Simulation summary

MgBaS2, thin film exposing the (001) face, ~9 Å thick, indexed on the ordered crystal's axes, outermost Ba replaced by Ca by DFT-HSE06 => E_vac − E_CBM 2.43 eV
delafossite CoPdO2, (11-20) facet, thickness t = 5.6 Å by DFT (LDA) => theoretical bandgap 0.00 eV; vs measured: bulk CoPdO2 (delafossite, R-3m): band gap = 0 eV (metallic, no gap)